{"formula": "Cu2HgSnTe2S2", "sg": "P1", "xc": "r2SCAN+rVV10", "shear modulus [GPa]": 22, "Young's modulus [GPa]": 60}
{"formula": "Nb2AlB6", "sg": "P6/mmm", "xc": "r2SCAN+rVV10", "shear modulus [GPa]": 165, "Young's modulus [GPa]": 406}
{"formula": "HfSiO4", "sg": "F-43m", "experiment": "HfSiO4 (I41/amd): Young's modulus = 297 GPa (powder, nanoindentation)", "xc": "r2SCAN", "shear modulus [GPa]": 23, "Young's modulus [GPa]": 65}
{"formula": "ZnTi15N16", "sg": "Im-3m", "xc": "r2SCAN", "shear modulus [GPa]": 190, "Young's modulus [GPa]": 468}